Simulation summary

compound, symmetry, system, functional, result, measured
NaCl-type yttrium monosulphide, -, -, PBEsol, volume 20.3 Å³/atom, volume 20.65 Å³/atom (diffraction)
cassiterite (tin(IV) oxide), -, -1.5% uniaxial strain parallel to [001], LDA, "hole mass (harmonic mean over directions) 1.375 m_e; energy relative to the unstrained cell 2.570 meV/atom; uniaxial stress, positive in tension -4.613 GPa", -
PtPdSi, No. 6, under biaxial strain of +1.5% in the (001) plane, SevenNet-l3i5 (machine-learned potential), "energy relative to the unstrained cell 3.112 meV/atom; mean in-plane stress, positive in tension 2.183 GPa", -
Pb₆SSe₅, No. 12, external pressure of 2 GPa, PBE, lattice constant a 7.477 Å; lattice constant b 12.95 Å; lattice constant c 7.479 Å; density 8.123 g/cm³; mean distance to the nearest neighbour 3.021 Å; shortest distance from S to its first shell of neighbours 2.999 Å, -